According to r2SCAN+rVV10, witherite (barium carbonate) [Pnma] has a volume of 15 Å³ per atom. Experiment gives BaCO3 (Pnma) a volume of 15.19 Å³/atom (diffraction). According to DFT (r2SCAN), Zr₅InPb₃ [P6₃/mcm] has a volume of 23 Å³ per atom. According to r2SCAN+rVV10, Ba2Ni2Ga [R-3m] has a volume of 28 Å³ per atom. According to DFT (r2SCAN), CaTiO3 [R3c] has a volume of 11 Å³ per atom. In experiments on CaTiO3 (Pnma), the volume is 11.17 Å³/atom (298 K, diffraction). At the DFT (r2SCAN) level, BaZnIn [Pnma] shows a volume of 29 Å³ per atom. According to DFT (r2SCAN), Nb2CCl2 [P-3m1] has a volume of 18 Å³ per atom. At the DFT (r2SCAN) level, Y₂Zn₂Te [P-6m2] shows a volume of 24 Å³ per atom. According to DFT (r2SCAN), Ta₂NbRu [Fm-3m] has a volume of 17 Å³ per atom. According to DFT (r2SCAN), Zr₂BN [P4/mmm] has a volume of 13 Å³ per atom. At the DFT (r2SCAN) level, AgAlSnS4 [I-4] shows a volume of 24 Å³ per atom. According to DFT (r2SCAN), Cu2MnGeSe4 [I-42m] has a volume of 22 Å³ per atom. At the DFT (r2SCAN) level, Y₂AgS [R-3m] shows a volume of 24 Å³ per atom. At the DFT (r2SCAN) level, BaAg₂SnS₄ [P3₁21] shows a volume of 26 Å³ per atom. Measurements on BaAg2SnS4 (I222) find a volume of 24.78 Å³/atom (diffraction). At the DFT (r2SCAN) level, ZrMnSi2 [Immm] shows a volume of 15 Å³ per atom. When ZrMnSi2 (Immm) is measured, the volume is 14.72 Å³/atom (diffraction). At the r2SCAN+rVV10 level, Hg₂CdS₃ [Cmc2₁] shows a volume of 25 Å³ per atom. At the optB86b-vdW level, YTiSi [P4/nmm] shows a volume of 20 Å³ per atom. At the DFT (r2SCAN) level, Ti₃PdO [I4/mcm] shows a volume of 14 Å³ per atom. According to DFT (r2SCAN), In₂MoO₆ [P321] has a volume of 12 Å³ per atom. At the r2SCAN+rVV10 level, RbCuTe2 [P21/c] shows a volume of 32 Å³ per atom. According to DFT (r2SCAN), Rh2Ga [Pnma] has a volume of 14 Å³ per atom. According to DFT (PBEsol), Hf₁₁N₁₂ [P-1] has a volume of 12 Å³ per atom. At the DFT (r2SCAN) level, YMg₈Cu₄ [I4/mmm] shows a volume of 18 Å³ per atom. According to DFT (r2SCAN), Hf₂Pb [P6₃/mmc] has a volume of 22 Å³ per atom. At the DFT (r2SCAN) level, PtN2 [Pa-3] shows a volume of 9 Å³ per atom.